Computed values

crystal	symmetry	system	method	remark	mean atomic volume [Å³ per atom]	experiment
MnPbAl2	I4/mmm	-	HSE	-	20	-
CsNaTa2O6	Fm-3m	-	DFT-LDA	-	13	-
ordered FeSn0.5Ge0.5	Immm	-	DFT-LDA	-	13	-
RbLiHgF6	P312	-	HSEsol	-	17	-
ferroelectric LiTaO3	-	under an applied pressure of 10 GPa	r²SCAN	-	10	LiTaO3 (R3c) at ambient pressure: volume 10.57 Å³/atom (293 K, diffraction)
Rb2TiBr4Cl2	I4/mmm	-	r²SCAN	-	31	-
GaAl5N5P	P3m1	-	MACE-MPA-0 (machine-learned potential)	-	12	-
Sr2Ge	Fm-3m	-	AM05	-	37	Sr2Ge (Pnma): volume 33.67 Å³/atom (diffraction)
Ag3Te2	P4mm	-	SevenNet-0 (machine-learned potential)	-	25	-
Ti3NbCu2Al6	R3m	-	PET-OMat-S (machine-learned potential)	-	15	-
LaAlSe2	Pmn2_1	-	r²SCAN	-	25	-
Zr2N2Te	P6_3/mmc	under an applied pressure of 15 GPa	HSE	-	15	-
BaMg	Pmma	-	GGA-PBEsol	-	39	-
HfSnO4	I41/amd	-	GGA-PBEsol	-	13	-
high-pressure hexagonal Li2CO3	-	-	GGA-PBEsol	-	8	Li2CO3 (C2/c): volume 9.74 Å³/atom (diffraction)
Li2Pb2S3	C2/m	-	HSE	-	23	-
SrNiBr6	R-3m	-	HSE	doubtful: it relaxed to a cell whose proportions differ from the given one's by over 8%	35	-
Cd4ZnSTe4	R3m	-1% equibiaxial strain in (11-20)	r²SCAN0	-	31	-
In2Ge2O7	P2_1/c	-	HSE	-	13	In2Ge2O7 (C2/m): volume 12.73 Å³/atom (300 K, diffraction)
Sn3GeS2Se6	P3m1	+1.2% uniaxial strain parallel to [1-100]	r²SCAN+D3(BJ)-ATM	-	25	-
Ni5Ag3	Cmmm	-	PET-OMat-S (machine-learned potential)	-	13	-
AgInSn	I4mm	-	r²SCAN	-	23	-
ordered Cd0.125Zn0.875O	P3m1	-	r²SCAN+D3(BJ)	-	12	-
BaSrCd4In2Ga2	Amm2	-	GGA-PBEsol	-	25	-
BaAu2Ge2	I4/mmm	-	DFT-LDA	-	22	-
PtCoGeSi	Pmn2_1	-	HSEsol+SOC	-	13	-
SrCa5O6	C2/m	-1.5% equibiaxial strain in (001)	N12	-	14	-
Zn2SiO4	I-42m	+0.5% uniaxial strain parallel to [001]	DFT-LDA	-	12	unstrained Zn2SiO4 (R-3): volume 12.46 Å³/atom (diffraction)
LaHBr2	R3m	-	HSE06+D3	-	26	-
Fr2WOCl5	I4mm	+2% equibiaxial strain in (001)	GGA-PBEsol	-	31	-
Nb3Co	Fm-3m	-	r²SCAN	-	16	-
LaYCu2O6	R32	-	r²SCAN	-	11	-